DFT results

With HSE, we obtain for Lu3O4Cl (P4/mmm, no. 123) a volume per atom of 16.2 Å³/atom.

Calculations on AgBiW2O8 (I-4) with r²SCAN yield a D_calc of 8.34 g/cm^3, an energy above the convex hull of competing phases of 11 meV atom⁻¹ and an E_coh of 5.52 eV/atom.

Calculations on LiB4AsS3 (Pm) (no spin) with r²SCAN yield a D_calc of 2.71 g/cm^3 and an E_coh of 4.59 eV/atom.

With r2SCAN+D4, we obtain for S2O3F4 (P1, no. 1) a formation energy from the elements of -1.54 eV/atom.

With optB86b-vdW, we obtain for CdI2-type SnSe2 a total magnetic moment per atom of 0.00 Bohr magnetons per atom.

Calculations on Hf5C4S (P63/mmc, no. 194) with GGA-PBE yield a K_0 of 203 GPa.

With GGA-PBE, we obtain for CeScO3 (Pnma) a D_calc of 5.82 g/cm^3, an energy above the convex hull of competing phases of 12 meV atom⁻¹ and an E_coh of 6.99 eV/atom.

Calculations on CrU2N3 (Immm) with r²SCAN (remark: the magnetic order is undecided) yield a total magnetic moment per atom of 0.00 Bohr magnetons per atom.

Calculations on CaNi2Si (P63/mmc, no. 194) with r²SCAN yield a K_0 of 89 GPa.

Calculations on Cs3RhTl4 (Cccm, no. 66) with r²SCAN yield a total magnetic moment per atom of 0.00 Bohr magnetons per atom.

Experimentally, MnGeO3 (R-3) has an ordered moment of 4.6 μB (for Mn, 4.2 K, time-of-flight neutron powder diffraction). With r2SCAN+U, we obtain for ilmenite-type MnGeO3 (R-3) a largest site-resolved magnetic moment of 4.16 μB, a saturation magnetization of 0.00 T and an energy change from FM to the most stable non-FM ordering of -41 meV per magnetic atom.

With HSE, we obtain for Li2CuSb (F-43m, no. 216) a volume per atom of 15.8 Å³/atom.

Calculations on Y3Mn2N5 (Immm) with r²SCAN yield a volume per atom of 12.5 Å³/atom.

With G₀W₀@r2SCAN, we obtain for Ba3SbI3 (Pm-3m, no. 221) a calculated E_g,dir − E_g (G0W0, no excitonic effects) of 0.00 eV.

In experiments on BaAg2SnSe4 (I222), the density is 5.941 g/cm³ (orthorhombic, calculated from X-ray cell). With r²SCAN, we obtain for BaAg2SnSe4 (I222, no. 23) a D_calc of 5.71 g/cm^3, an energy above the convex hull of competing phases of -40 meV atom⁻¹ and an E_coh of 3.51 eV/atom.

Calculations on ScAuSb (F-43m) with r²SCAN yield a D_calc of 8.63 g/cm^3, an energy above the convex hull of competing phases of 178 meV atom⁻¹, an E_coh of 3.96 eV/atom and a density of states at the Fermi level of 0.80 per eV per atom.